DFT results

formula; space group; system; experiment; theory; remark; result
CoNb2O6; P4_2/mnm, #136; -; -; r²SCAN; -; largest atomic spin magnetic moment 2.633 Bohr magnetons
CsTiSe2; C2/c, #15; -; -; WC; -; largest atomic spin magnetic moment 1.034 Bohr magnetons
NpCl3; P6_3/m, #176; -; -; N12; -; largest atomic spin magnetic moment 3.943 Bohr magnetons
Pu2O2S; P-3m1, #164; -; -; TASK; -; largest atomic spin magnetic moment 5.070 Bohr magnetons
Sc2MnTeO8; Cmmm, #65; AFM, alternating (010) planes; -; TPSSh; -; "largest atomic spin magnetic moment 2.854 Bohr magnetons; optical transition energy (median) 7.442 eV"
RbFeCl3; Pm-3m, #221; -; RbFeCl3 (P63/mmc): ordered moment = 2 μB (for Fe, 1.6 K, neutron powder diffraction); SCAN+rVV10; -; largest atomic spin magnetic moment 3.491 Bohr magnetons
K2MnF4; Fmmm; on the lattice of Rb2MnF4; unstrained K2MnF4 (K2NiF4 type, I4/mmm): ordered moment = 4.54 μB (single crystal, for Mn, 4.2 K, neutron scattering); PBEsol; -; largest atomic spin magnetic moment 4.392 Bohr magnetons
LiYCr2O6; Pmn2_1, #31; -; -; r²SCAN; -; largest atomic spin magnetic moment 2.140 Bohr magnetons
V3MnO8; Cm, #8; -; -; HISS; -; largest atomic spin magnetic moment 3.498 Bohr magnetons
NpI3; -; nanosheet; -; PBEsol+SOC; -; "largest atomic spin magnetic moment 3.630 Bohr magnetons; largest orbital moment magnitude on any atom 3.998 Bohr magnetons"
C5H13Cl3N2Mn; P21; -; -; LDA; -; largest atomic spin magnetic moment 4.281 Bohr magnetons
MnBr3; R-3, #148; ferromagnetically ordered; -; r2SCAN+rVV10; -; largest atomic spin magnetic moment 3.972 Bohr magnetons
CdMn2SSe2; Imm2; on the lattice of CdZn2SSe2; -; r²SCAN; -; largest atomic spin magnetic moment 4.402 Bohr magnetons
PbSb2O6-type NiSb2O6; -; external pressure of 6 GPa; NiSb2O6 (P42/mnm) at ambient pressure: ordered moment = 1.6 μB (for Ni, 1.5 K, neutron powder diffraction); PBEsol; -; largest atomic spin magnetic moment 1.587 Bohr magnetons
C8H5NiS5; P2_1, #4; -; -; LDA; -; largest atomic spin magnetic moment 0.322 Bohr magnetons
MnRe2O8; P-3m1, #164; biaxially strained by +1.5% in the (0001) plane, cell otherwise fixed; -; OFR2; not the ground state; largest atomic spin magnetic moment 4.425 Bohr magnetons
Mn2CP2O2; C2/m, #12; -; -; HSE06; -; largest atomic spin magnetic moment 3.996 Bohr magnetons
Cs2NiRhS4; P2/c; -; -; HSE06; -; largest atomic spin magnetic moment 1.246 Bohr magnetons
HoLa2O4Cl; P4/mmm; -; -; SCAN+rVV10; -; largest atomic spin magnetic moment 3.950 Bohr magnetons
Ag2MnGeS4; I-4; spins up-up-down; -; r²SCAN; -; "largest atomic spin magnetic moment 4.325 Bohr magnetons; energy relative to the ferromagnetically initialized state -4.911 meV per Mn atom"
CuCl2; -; sheet, +2.4% uniaxial strain in its plane, at right angles to a shortest lattice vector, other dimensions held; -; r2SCAN+D4; -; largest atomic spin magnetic moment 0.550 Bohr magnetons
CsMnCl3; Pm-3m, #221; (001)-plane biaxial strain: -1.5%; -; r²SCAN; -; largest atomic spin magnetic moment 4.338 Bohr magnetons
Cr2OSeBr2; Pmmn, #59; external pressure of 1 GPa; -; HSE06; -; largest atomic spin magnetic moment 2.918 Bohr magnetons
L12 PuAl3; -; biaxially strained by +4.5% in the (001) plane, cell otherwise fixed; -; LDA; doubtful: the result may have an error that comes from the set-up or the analysis; largest atomic spin magnetic moment 4.859 Bohr magnetons
VGaF3; Pm-3m, #221; (001)-plane biaxial strain: +1%; -; HSE06; -; "largest atomic spin magnetic moment 2.418 Bohr magnetons; strain energy Es 1.489 meV per atom; average in-plane stress (tensile positive) 1.635 GPa"
Cr6CSe2; C2/m, #12; fixed Ti6CSe2 cell; -; HSE06; doubtful; largest atomic spin magnetic moment 3.522 Bohr magnetons
Ni4SnSiO8; F-43m; spins tetrahedral; -; PBEsol; -; "largest atomic spin magnetic moment 1.528 Bohr magnetons; energy relative to the FM-initialized state 15.73 meV per Ni atom"
Mg2Al2MnS6; C2/m, #12; -; -; r²SCAN; -; largest atomic spin magnetic moment 4.398 Bohr magnetons
VPt2Al4; R-3m, #166; [1-100] axis strained uniaxially by +3%; -; PBEsol; "not the ground state; doubtful: the result may have an error that comes from the set-up or the analysis"; largest atomic spin magnetic moment 1.991 Bohr magnetons
EuHCl; P4/nmm, #129; [110] axis strained uniaxially by -0.5%; -; MVS; -; largest atomic spin magnetic moment 6.625 Bohr magnetons
C18H19Br2FeN6O3S2; Cc; -; -; optPBE-vdW; -; largest atomic spin magnetic moment 0.854 Bohr magnetons
LuVPO; Pmma, #51; -; -; HSE06; -; largest atomic spin magnetic moment 2.166 Bohr magnetons